Calculated properties

BaMnNiP₂ (I4̄m2, no. 119), Cr-for-Mn substitution, 1 in 5 by DFT-HSE06 → DOS within ~0.4 eV of E_F 0.275 states/eV per atom
Ca₂Pd₃Ag (R3̄m, no. 166) by DFT (LDA) → DOS within ~0.4 eV of E_F 0.420 states/eV per atom
Ca2PtPdSn4 (Amm2) by optB88-vdW → DOS within ~0.4 eV of E_F 0.355 states/eV per atom
ordered NbSnTe₀.₅S₂.₅Se (Cm, no. 8) by rev-vdW-DF2 → DOS within ~0.4 eV of E_F 0.364 states/eV per atom, mixing energy relative to NbSnS₃Se and NbSnTe₃Se in the Pm structure 9.311 meV/atom
Co₂HfSi₂ (I4/mmm, no. 139), Bi-for-Si substitution, 1 in 10 by mBEEF → DOS within ~0.4 eV of E_F 0.504 states/eV per atom
Zr5NbPt2 (P-4m2) by DFT (LDA) → DOS within ~0.4 eV of E_F 1.006 states/eV per atom
Sr₅InGe₂ (Fmmm, no. 69) by DFT-r2SCAN → DOS within ~0.4 eV of E_F 0.713 states/eV per atom
TiTaCo3Cu (R3m) by DFT-HSE06 → DOS within ~0.4 eV of E_F 0.649 states/eV per atom
Pt7Ge (Fm-3m) by rVV10 → DOS within ~0.4 eV of E_F 0.965 states/eV per atom
alpha-titanium, Zn at a substitutional site, 1 in 36 by DFT-HSE06 → DOS within ~0.4 eV of E_F 0.656 states/eV per atom
C15 TaCr₂, Re-for-Ta substitution, 1 in 8 by DFT-r2SCAN → DOS within ~0.4 eV of E_F 1.041 states/eV per atom
TiNbWRu (Pmmm, no. 47) by DFT-r2SCAN → DOS within ~0.4 eV of E_F 0.582 states/eV per atom
perovskite calcium ferrate(IV) (Pnma, no. 62) by DFT-r2SCAN → DOS within ~0.4 eV of E_F 0.174 states/eV per atom, spin polarization ratio near the Fermi energy 6.80 %, maximum site-projected spin moment 3.265 μB; vs experimental value: ordered moment = 3.5 μB (for Fe, the larger of two Fe moments, in a spiral model, at 15 K, by neutron diffraction, on a powder)
MnCo2Al4 (R-3m), Hf substituting for Mn, 1 in 6 by r2SCAN+rVV10 → DOS within ~0.4 eV of E_F 0.415 states/eV per atom, spin polarization ratio near the Fermi energy -4.36 %, total spin moment per cell 3.268 μB, maximum site-projected spin moment 3.360 μB
Mo₈Cr (I4/mmm, no. 139) by DFT-PBEsol → DOS within ~0.4 eV of E_F 0.698 states/eV per atom
HfIrCoAl (F4̄3m, no. 216) by DFT-r2SCAN → DOS within ~0.4 eV of E_F 0.250 states/eV per atom, spin polarization ratio near the Fermi energy 95.40 %, maximum site-projected spin moment 1.283 μB
infinite-layer SrCuO₂, Fe-for-Cu substitution, 1 in 8 by DFT-r2SCAN (remark: doubtful: the cells may be in different spin or electronic states, so their differences needn't come from the stated change) → DOS within ~0.4 eV of E_F 0.085 states/eV per atom
PtPd₂Au (C2/m, no. 12), Ag-for-Au substitution, 1 in 9 by DFT-PBEsol → DOS within ~0.4 eV of E_F 1.261 states/eV per atom
PuTa₂Rh₉ (P3̄m1, no. 164) by DFT-r2SCAN → DOS within ~0.4 eV of E_F 0.728 states/eV per atom, spin polarization ratio near the Fermi energy 11.05 %, maximum site-projected spin moment 3.964 μB
TiCoAl₅ (P4/mmm, no. 123) by DFT (LDA) → DOS within ~0.4 eV of E_F 0.431 states/eV per atom
Ti₃SnC (C2/m, no. 12), W-for-Ti substitution (site 2 of 2), 1 in 18 by r2SCAN+SOC → DOS within ~0.4 eV of E_F 0.859 states/eV per atom
alpha-NbPd₃, Ge-for-Nb substitution, 1 in 9 by DFT-PBEsol → DOS within ~0.4 eV of E_F 0.495 states/eV per atom
Ta₄CuTe₄Se₄ (F4̄3m, no. 216), neutral Se-on-Te antisite, 52-atom cell by DFT-PBEsol → DOS within ~0.4 eV of E_F 0.653 states/eV per atom
CaFePC (P4/nmm, no. 129) by r2SCAN+rVV10 → DOS within ~0.4 eV of E_F 0.417 states/eV per atom, spin polarization ratio near the Fermi energy -36.89 %, maximum site-projected spin moment 1.962 μB